Compound, Symmetry, Case, experimental value, Functional, Remark, Vacuum work function [eV]
rhombohedral SrSi2(11-20) surface, No. 166, 5.8 Å thick, -, PW91, doubtful, 2.11
B2 FeAl(110) surface, -, 10.1 Å thick, -, DFT (PBE), -, 4.38
trigonal CoRhAl(11-20) surface, No. 156, 4.0 Å thick, -, DFT (PBEsol), -, 4.31
orthorhombic CoNiSi2(010) surface, No. 26, 11.7 Å thick, -, DFT (PBE), -, 4.18
PtTe2, P-3m1, "(10-10) surface, 14.0 Å film", "PtTe2 (1T, P-3m1): work function 4.65 eV (single crystal, (001) face, ultraviolet photoelectron spectroscopy)", AM05, -, 4.73
hexagonal W2AlN(10-10) surface, No. 194, 12.3 Å thick, -, DFT (PBE), -, 4.42
omega-phase Ti(0001) surface, -, 12.1 Å thick, Ti (P63/mmc): work function 4.6 eV ((0001) face), DFT (PBEsol), -, 3.40
cubic La3Mg(111) surface, No. 221, 11.6 Å thick, -, optB88-vdW, -, 2.53
rhombohedral Si2CGe(11-20) surface, No. 160, 6.8 Å thick, -, DFT-LDA, -, 4.60
trigonal LiCrPBr(11-20) surface, No. 156, 3.5 Å thick, -, DFT (PBEsol), -, 4.73
cubic MnCrGa2(110) surface, No. 225, 8.2 Å thick, -, DFT-LDA, -, 4.98
epsilon-Fe(10-11) surface, -, 5.6 Å thick, Fe (Im-3m): work function 4.62 eV, DFT (PBE), doubtful, 5.02